## rhombohedral Cu3Ni (space group R-3m), (11-20) surface plane, slab thickness = 3.7 Å
PBEsol results
E_vac − E_F: 4.57 eV

## CdI2-type hafnium disulphide, ultrathin sheet, 2-layer
LDA results
cleavage energy: 0.21 J/m²

## orthorhombic NbMnO4 (space group Cmmm)
WC results
largest on-site spin moment: 3.353 μ_B

## Sb2Se3 (space group Pnma), sheet, 2 layers
HSE03 results
calculated E_gap: 1.08 eV
experiment: bulk Sb2Se3 (Pnma): band gap 1.2 eV (300 K)

## wurtzite aluminum nitride, neutral interstitial H atom, simulation box of 36 atoms
PBE results
largest host-atom relaxation distance: 0.039 angstrom

## PtAgCuZn (space group Pmm2), (110) surface, 6.7 Å film
r2SCAN results
remark: doubtful: the k-mesh, or the interpolation on it, may be too coarse
E_vac − E_F: 4.85 eV

## Hf4Zr2C3N3 (space group Cm), neutral Hf vacancy (next to 3 C and 3 N), 24-atom cell
r2SCAN results
mean density of states in a window of roughly ±0.4 eV centred on E_F: 0.137 states/eV per atom

## cubic Pb3Sr (space group Pm-3m)
r2SCAN results
cell volume per atom: 31.5 Å^3/atom
experiment: Pb3Sr (P4/mmm): volume 30.84 Å³/atom (diffraction)

## rhombohedral Pt3SrBa2Sb3 (space group R32), Bi-for-Sb substitution, substituted fraction x = 1/12
PBE results
remark: doubtful: it includes the strain energy of another functional's geometry
substitutional energy: 0.55 eV

## HfZr2CN2 (space group P3m1), P substituting for N (next to 3 Hf and 3 Zr), 12.5% P
PBE results
mean density of states in a window of roughly ±0.4 eV centred on E_F: 0.290 states/eV per atom

## TiCu2 (space group Cmcm), (001) surface, 4.4 Å film
r2SCAN results
E_vac − E_F: 4.57 eV

## trigonal Mg2SrN2 (space group P-3m1)
HSE06 results
calculated E_gap: 2.76 eV